DFT results

[HSE06@PBE] 4H-SnS₂: calculated smallest valence-to-conduction band gap at the same k-point = 2.206 eV; vs observed: SnS2 (P-3m1): smallest direct gap 2.88 eV (optical measurement)
[HSE] Hf2TiS3Se3, sheet, on the lattice of Hf2ZrS3Se3: calculated smallest valence-to-conduction band gap at the same k-point = 1.254 eV
[HSE06@PBE] Zn₂GaAl₃O₈ (No. 8), under uniaxial strain of -3% in the [001] direction, other dimensions fixed: calculated smallest valence-to-conduction band gap at the same k-point = 4.176 eV
[HSE] ScGa₂AlO₆ (No. 146): calculated smallest valence-to-conduction band gap at the same k-point = 5.578 eV
[HSE06@PBE] GeSi₂O₆ (No. 5), under uniaxial strain of +1.5% in the [010] direction, other dimensions fixed: calculated smallest valence-to-conduction band gap at the same k-point = 6.677 eV
[HSE06@PBE] InGa₃Se₃S (No. 156), ε_biax = -1.6% in the (0001) plane: calculated smallest valence-to-conduction band gap at the same k-point = 1.798 eV
[HSE06@PBE] Al₄Se₃S (No. 156), ε_biax = +0.8% in the (0001) plane: calculated smallest valence-to-conduction band gap at the same k-point = 2.858 eV
[GW (G0W0 from LDA)] cubic SrTiO3 (Pm-3m), -2% uniaxial strain along [001]: calculated smallest valence-to-conduction band gap at the same k-point = 3.749 eV; vs observed: unstrained SrTiO3 (Pm-3m): smallest direct gap 3.85 eV (spectroscopic ellipsometry at room temperature)